First-principles data

When cubic Nb3Co3C [Fd-3m] is calculated with DFT-PBEsol, the elastic shear modulus is 131 GPa and the Young modulus is 335 GPa. As measured, Co2MnGe (L21 Heusler, Fm-3m) has a band gap of 0 eV (metallic, no gap). When Co2MnGe [Fm-3m] (double counting: fixed, kelvin: 600) is calculated with r2SCAN+DMFT at 600 K with a fixed double counting, paramagnetic, the charge gap of the paramagnetic DMFT solution is 0.0 eV, the largest screened local moment along one axis from paramagnetic DMFT is 3.35 μ_B and the largest DMFT instantaneous local moment m_inst along the spin quantisation axis is 3.55 μ_B. When HgInAlSe4 [I-4] is calculated with r2SCAN+rVV10, the volume is 27.3 Å³/atom. When monoclinic Y4Fe3Al16 [Pm] is calculated with DFT-r2SCAN, the net spin moment is 0.00 μB per atom. When the (001) surface of Ba2CoO4 [Pnma] is calculated with PET-MAD, on structures that it relaxed and DFT didn't (remark: on (001), next to Ba and O), the activation energy for dissociative chemisorption of H2(g) (ML potential energies and geometries) is 0.983 eV, the activation energy for H2* dissociation (ML potential energies and geometries) is 1.09 eV and the MLIP transition-state energy for H2 dissociation on MLIP-relaxed structures is 0.98 eV. When orthorhombic FeNiCuGe2 [Pmma] is calculated with DFT-r2SCAN, the maximum magnetic moment on an individual atom is 2.21 μ_B, the magnetisation μ0M is 0.00 T, the absolute value of the spin polarization at EF is 0.00 % and the magnetic energy difference ΔE = E_other − EFM (lowest-energy other order) is -69 meV per magnetic atom. We ran band alignment (HSE06, as a correction to r2SCAN+rVV10) on the (110) face of zircon-type scandium vanadate [I4_1/amd] (against: InP) and found that its barrier height for electron injection from InP (HSE06) is -0.63 eV, its HSE06 VBO for holes coming from InP is 3.38 eV and its lowest carrier injection barrier from InP calculated with the HSE06 hybrid functional is -0.63 eV. We ran r2SCAN+rVV10 on tetragonal Mg5Te4S [I-4m2] and found that its formation energy is -1.13 eV per atom. We ran DFT-r2SCAN on Cu2ZnSiSeS3 [Cm] and found that its ρ is 4.40 g/cm3, its energy relative to competing phases is 10 meV atom⁻¹ and its cohesive energy is 3.78 eV per atom. As measured, Nb (Im-3m) has a work function of 4.01 eV (thermionic emitter). When the (321) face of A15 niobium metal is calculated with DFT-r2SCAN, the work function is 3.70 eV. When orthorhombic Y5Sb4Se [Immm] is calculated with DFT-r2SCAN, the formation energy is -1.54 eV per atom. When orthorhombic ScTi2N2 [Immm] is calculated with r2SCAN+rVV10, the elastic shear modulus is 136 GPa and the Young modulus is 327 GPa. When the (10-12) surface of Zr2Co3Ga [P63/mmc] is calculated with DFT-r2SCAN, the work function is 3.46 eV. We ran G0W0 from r2SCAN on monoclinic MgZn2Te3 [Cc] and found that its calculated Eg^G₀W₀ is 2.92 eV. We ran DFT-r2SCAN on the (0001) surface of YCoNi4 [P-6m2] (slab: large) and found that its meta-GGA (r2SCAN) adsorption energy for *H is -1.14 eV, its meta-GGA (r2SCAN) adsorption energy for *O is -1.50 eV and its E_ads(H) − E_ads(O) (r2SCAN) is 0.36 eV. Measurements on Ca2FeMoO6 (P21/c) find an ordered moment of 4 μB (for Fe, neutron diffraction) and a saturation moment per atom of 0.37 μB (monoclinic double perovskite, ceramic, SQUID magnetometry). We ran r2SCAN+U on Ca2FeMoO6 [P21/c] and found that its maximum magnetic moment on an individual atom is 3.95 μ_B, its magnetisation μ0M is 0.40 T and its magnetic energy difference ΔE = E_other − EFM (lowest-energy other order) is -79.6 meV per magnetic atom. When NiSe [R-3m] is calculated with r2SCAN+rVV10, the bulk modulus B0 is 69 GPa. We ran DFT-r2SCAN on the (110) face of orthorhombic Sr2La2O5 [Cmce] (remark: with the H2O split) and found that its adsorption energy (E_ads) of H2O is -2.39 eV. We ran DFT-r2SCAN on fcc iridium and found that its formation energy is 0.00 eV per atom. We ran r2SCAN+rVV10 on orthorhombic La2AlGe2 [Immm] and found that its maximum magnetic moment on an individual atom is 0.11 μ_B, its magnetisation μ0M is 0.06 T, its absolute value of the spin polarization at EF is 16 % and its magnetic energy difference ΔE = E_other − EFM (lowest-energy other order) is 10 meV per magnetic atom. When the (110) face of alpha-manganese molybdate is calculated with HSE06, as a correction to r2SCAN+rVV10, the HSE06 depth of the valence band maximum below the vacuum level is 6.22 eV and the depth of the HSE06 conduction band edge below the vacuum level at the most stable surface is 3.01 eV. We ran DFT-r2SCAN on orthorhombic Sr3Ag4Ge4 [Immm] and found that its volume is 23.9 Å³/atom. Experimentally, MgIn2S4 (Fd-3m) has a volume of 21.80 Å³/atom (diffraction). When MgIn2S4 [Imma] is calculated with DFT-r2SCAN, the volume is 22.2 Å³/atom. When the (100) face of monoclinic FeTaTe2 [P2_1/c] is calculated with r2SCAN+rVV10, the surface energy σ is 0.19 J m-2. When Mg4RhAg3 [Im-3m] is calculated with DFT-r2SCAN, the bulk modulus B0 is 84 GPa. We ran DFT-HSE06 on monoclinic LaBi3S6 [P2_1/m] and found that its calculated Eg (direct) is 2.05 eV. When monoclinic V15FeC8 [Cm] is calculated with DFT-r2SCAN, the net spin moment is 0.10 μB per atom. When orthorhombic Ge3AsTe4 [Imm2] is calculated with r2SCAN+rVV10, the ρ is 6.40 g/cm3, the energy relative to competing phases is 84 meV atom⁻¹, the cohesive energy is 3.13 eV per atom and the electronic DOS g(EF) is 0.32 per eV per atom. When monoclinic V5Se8 [C2/m] is calculated with revTPSS, the ρ is 6.06 g/cm3 and the electronic DOS g(EF) is 0.42 per eV per atom. When the (01-1) surface of Ba3Te4O11 [P-1] is calculated with r2SCAN+rVV10, the IP is 5.95 eV. We ran DFT-r2SCAN on AgCuZnSnTe4 [I-4] and found that its volume is 30.4 Å³/atom. We ran DFT-r2SCAN on monoclinic GeSeS [P2_1/c] and found that its formation energy is -0.35 eV per atom.